{"compound": "O3-type sodium chromium disulfide", "space_group": "R-3m", "method": "r2SCAN+rVV10", "max. atomic spin moment ms [μB]": 2.816, "measured": "ordered moment 3 μB (O3-type layered, rhombohedral, for Cr, quoted experimental value)"}
{"compound": "(010) BaGa2As2 surface", "space_group": "P21/c", "system": "19.7 Å thick film", "method": "PBE+D4", "conduction band minimum below the vacuum level [eV]": 2.7}
{"compound": "HfVS4", "space_group": "C2/m", "method": "PBE+D3(BJ)", "lattice parameter a [Å]": 12.70, "length of lattice vector b [Å]": 3.413, "unit-cell parameter c [Å]": 5.927, "density [g/cm3]": 5.205, "⟨dNN⟩ [Å]": 2.413, "lattice parameter β (conventional cell) [deg]": 117.3}
{"compound": "SnGe2SeTe2", "space_group": "P3m1", "method": "PBE", "lattice parameter a [Å]": 4.234, "unit-cell parameter c [Å]": 10.86, "density [g/cm3]": 5.890, "⟨dNN⟩ [Å]": 2.858, "min. internuclear distance [Å]": 2.854}
{"compound": "geikielite (MgTiO3)", "space_group": "R-3", "system": "(0001) surface, 4.6 Å film", "method": "PBEsol", "ionisation energy [eV]": 5.0}
{"compound": "anatase-type ZrO2", "space_group": "I41/amd", "system": "(001) surface, 8.1 Å film", "method": "PBE", "surface formation energy [J/m²]": 1.1, "measured": "ZrO2 (monoclinic, P21/c): mean surface energy 3.4 J/m² (surface enthalpy, anhydrous surface, averaged over facets, calorimetry on nanoparticles)"}
{"compound": "NbMoSe4", "space_group": "P-6m2", "system": "O_{i}^{0}, supercell of 24 atoms", "method": "GFN1-xTB (tight binding)", "electronic density of states near the Fermi level (within about 0.4 eV) [states/eV per atom]": 0.414}
{"compound": "ordered GaTe0.5Se0.5", "space_group": "R3m", "method": "PET-OMAD-S+D3(BJ) (machine-learned potential)", "average volume per atom [Å3/atom]": 25}
{"compound": "(110) lithium fluoride surface", "system": "9.9 Å thick film", "method": "HSE06@PBE", "calculated lowest direct bandgap [eV]": 8.070, "measured": "bulk LiF (Fm-3m): band gap 13.6 eV (direct, at zone centre)"}
{"compound": "karrooite (magnesium dititanate)", "space_group": "Cmcm", "system": "(001) surface, 15.2 Å thick film", "method": "RPBE", "remark": "doubtful: it includes the strain energy of another functional's geometry", "surface formation energy [J/m²]": 0.9}
{"compound": "Hf2Zr2CN3", "space_group": "R3m", "system": "Bi_{Zr} (next to 3 C and 3 N), 1 out of 8", "method": "PET-OMAD-S (machine-learned potential)", "energy of substitution [eV]": 7.2}
{"compound": "Cs2SnCl3I3", "space_group": "Fmm2", "method": "PBE", "remark": "doubtful", "direction-averaged hole mass mh (harmonic mean) [m_e]": 0.828}
{"compound": "Li2MgTl", "space_group": "Fm-3m", "system": "(110) surface, 4.7 Å film", "method": "optB86b-vdW", "electronic density of states near the Fermi level (within about 0.2 eV) [states/eV per atom]": 0.490}
{"compound": "AlBAs2", "space_group": "I212121", "system": "V_{Al}^{0} (site 2 of 2), pure-element reservoirs, 32-atom supercell", "method": "SevenNet-l3i5 (machine-learned potential)", "formation enthalpy [eV]": 1.7}
{"compound": "(10-10) dhcp cobalt surface", "system": "8.6 Å thick film", "method": "r2SCAN", "electronic density of states near the Fermi level (within about 0.2 eV) [states/eV per atom]": 0.791, "spin polarization ratio near the Fermi energy [%]": -69.23, "max. atomic spin moment ms [μB]": 1.971}
{"compound": "PbCdSSe", "space_group": "R3m", "system": "neutral Se vacancy, 28-atom cell", "method": "PBEsol", "average nearest-neighbor outward relaxation at the defect site [Å]": -0.081, "maximum host-atom displacement [Å]": 0.336}
{"compound": "Sb2Se3", "space_group": "Pnma", "system": "sheet, 1 layer", "method": "PBE+D3(BJ)", "remark": "doubtful", "direction-averaged hole mass mh (harmonic mean) [m_e]": 0.540}
{"compound": "TaPt3S2Se6", "space_group": "Pm", "system": "V_{S}^{0} (next to 3 Pt), supercell of 36 atoms", "method": "PBE+D3(BJ)", "average nearest-neighbor outward relaxation at the defect site [Å]": -0.008, "maximum host-atom displacement [Å]": 0.073}
{"compound": "(11-20) GaBP2 surface", "space_group": "R3m", "system": "3.5 Å thick film", "method": "HSE06@PBE", "ionisation energy [eV]": 6.1}
{"compound": "RhCu", "space_group": "P-6m2", "method": "revPBE", "electronic density of states near the Fermi level (within about 0.4 eV) [states/eV per atom]": 1.230, "spin polarization ratio near the Fermi energy [%]": -12.94, "max. atomic spin moment ms [μB]": 0.269}
{"compound": "TaW3S6Te2", "space_group": "P3m1", "system": "Sb substituting for Te (next to 3 W), 25% Sb", "method": "vdW-DF", "remark": "doubtful", "electronic density of states near the Fermi level (within about 0.4 eV) [states/eV per atom]": 0.314}
{"compound": "HfNbSe4", "space_group": "P2/m", "system": "sheet, 1 layer", "method": "LDA", "remark": "doubtful", "electronic density of states near the Fermi level (within about 0.2 eV) [states/eV per atom]": 0.454}
{"compound": "AlB2", "space_group": "P6/mmm", "method": "rev-vdW-DF2", "remark": "doubtful: it includes the strain energy of another functional's geometry", "ΔEf [eV/atom]": 0.0, "measured": "formation enthalpy -16 kcal/mol (298 K)"}
{"compound": "(010) Ga3PAs2 surface", "space_group": "Imm2", "system": "11.8 Å thick film", "method": "HSE06@PBE", "ionisation energy [eV]": 5.4}
{"compound": "HfZrTi2S8", "space_group": "P2/m", "system": "Cl substituting for S (site 3 of 4), 12.5% Cl", "method": "PBE+D3(BJ)", "lattice parameter a [Å]": 6.005, "length of lattice vector b [Å]": 3.471, "unit-cell parameter c [Å]": 11.41, "mean dopant-site bond length (CN = 3) [Å]": 2.611, "relative change in mean atomic volume [%]": -0.396}
{"compound": "Mo", "space_group": "Im-3m", "system": "(001) surface, 15.8 Å film", "method": "PBE", "electron work function [eV]": 3.8, "measured": "work function 4.53 eV (bcc, single crystal, (001) face)"}
{"compound": "ordered Pb2SnSe0.5S0.5Te2", "space_group": "Cm", "method": "r2SCAN", "remark": "doubtful: the cell and its end members may not have kept one structure", "mixing energy relative to Pb2SnSeTe2 and Pb2SnSTe2 in the Cm structure [meV atom⁻¹]": 0.956}
{"compound": "ordered Mg0.5Hg0.25Zn0.25O", "space_group": "Pmmm", "system": "Sb_{Mg} (site 1 of 2), 25% Sb doping, +1% biaxial strain in the (100) plane", "method": "LDA", "electronic density of states near the Fermi level (within about 0.4 eV) [states/eV per atom]": 0.101}
{"compound": "CSi3", "space_group": "R3m", "method": "PBE+D3(BJ)", "remark": "doubtful", "electronic density of states near the Fermi level (within about 0.4 eV) [states/eV per atom]": 0.202}
{"compound": "InGa2Sb3", "space_group": "I-4m2", "method": "LDA", "average volume per atom [Å3/atom]": 30}
{"compound": "(110) MnNiO2 surface", "space_group": "P4/mmm", "system": "4.4 Å thick film", "method": "rigid-ion Morse (force field)", "remark": "not the ground state", "surface formation energy [J/m²]": 1.0}
{"compound": "WCrS4", "space_group": "P-6m2", "system": "neutral S vacancy (next to 3 Cr), 24-atom cell", "method": "LDA", "remark": "doubtful", "net spin magnetic moment per cell [μB]": 4, "max. atomic spin moment ms [μB]": 1.423}